crystal; symmetry; system; theory; remark; net magnetization [μB/atom]; observed
full-Heusler MnCo2Al; -; -; WC; -; 1.01; saturation moment per atom 1.002 μB (polycrystal, 4.2 K, magnetisation at 70 kOe)
MoAu5; #189; +2% equibiaxial strain in (0001); HSE06; doubtful: the cells may be in different spin or electronic states, so their differences needn't come from the stated change; 0.54; -
CuAlF6; #147; -2.4% equibiaxial strain in (0001); PBEsol; doubtful; 0.08; -
IrSi4O10; P4/ncc; on the lattice of CoSi4O10; r2SCAN+D3(BJ); -; 0.20; -
FePd5Sb; #123; -0.75% uniaxial strain parallel to [110]; PBEsol; -; 0.00; -
Sc2MnZn; Cmmm; spins parallel; PBEsol; -; 0.39; -
HfVO4; #113; lattice parameters set to HfNbO4 values; TPSS; -; 0.17; -
H2VO3; C2/c; spins ferromagnetic; rev-vdW-DF2; -; 0.17; -
L21 InMnAu2; -; -; WC; -; 0.98; -
L12 PuAl3; -; +3% equibiaxial strain in (001); vdW-DF-cx+SOC; -; 0.00; -
Co2Ga2Se5; P-3m1; at 4.5 GPa; rVV10; -; 0.22; -
MgMnSe2; #115; +2% equibiaxial strain in (001); HSE06; -; 1.25; -
RuAgCo; P3m1; on the lattice of RuIrCo; PBEsol; -; 0.45; -
MnFePtNi; #99; -; WC; not the ground state; 2.00; -
Mn3As; P6322; -; rMS-RPBEl; "not the ground state; doubtful: the cells may be in different spin or electronic states, so their differences needn't come from the stated change"; 1.55; -
VW3O8; Immm; -1.2% uniaxial strain along [001]; HSE06; -; 0.08; -